rev-vdW-DF2 gives tin monophosphide (SnP) (R-3m, no. 166) a density of states within about 0.2 eV of the Fermi level of 0.091 states/eV per atom.
LDA gives TiNiSi2 (P4/nmm, no. 129) an energy of formation of -0.69 eV per atom.
HISS+SOC predicts that PbSn3Se2S2 (Cmmm, no. 65) has a theoretical band gap of 0.00 eV.
MACE-MPA-0 (machine-learned potential) gives FeMnNi (I4mm, no. 107) a lowest optical phonon at the zone centre (negative if imaginary) of 121.7 cm⁻¹.
r2SCAN0 predicts that wurtzite boron monophosphide ((10-10) plane strained biaxially by +1%) has a theoretical smallest direct gap of 4.359 eV, an energy relative to the unstrained cell of 3.228 meV/atom and a mean in-plane stress, positive in tension of 4.735 GPa. In the lab, BP (F-43m) shows a smallest direct gap of 4.25 eV (film, photo- and electroreflectance).
HSEsol gives vanadium disilicide (VSi2) (Cmcm, no. 63) a lowest optical phonon at the zone centre (negative if imaginary) of 157.1 cm⁻¹.
LDA (VWN) predicts that BaGa2Ge2 (I4/mmm, no. 139) has a density of states within about 0.2 eV of the Fermi level of 0.384 states/eV per atom.
r2SCAN gives tetragonal silicon(IV) sulfide ((110) plane strained biaxially by +0.8%) a lowest optical phonon at the zone centre (negative if imaginary) of 122.0 cm⁻¹, a mean lattice thermal conductivity at 300 K of 14.69 W/(m K), a lattice thermal conductivity across the c axis at 300 K of 13.11 W/(m K), a lattice thermal conductivity along the c axis at 300 K of 17.86 W/(m K) and a mean lattice thermal conductivity at 300 K with a single isotope of each element of 14.96 W/(m K).
N12 gives Ni3In (P63/mmc) (+4.5% biaxial strain in the (11-20) plane) a theoretical band gap of 0.00 eV. In experiments on unstrained Ni3In (P63/mmc), the band gap is 0 eV (a metal, no gap).
PBEsol gives Cd2ZnO3 (Cc) (at 10 GPa) a volume of 11.2 Å³ per atom.
PBEsol predicts that Ba2YAuO6 (Fm-3m, no. 225) (remark: doubtful) has a mean electron mass of 0.48 electron masses.
vdW-DF-cx predicts that Ba2SrPbTe3S (Pm, no. 6) has a hole mass (harmonic mean over directions) of 0.744 m_e and an energy of mixing from Ba2SrPbTe4 and Ba2SrPbS4 in the P2/m structure of 26.56 meV/atom.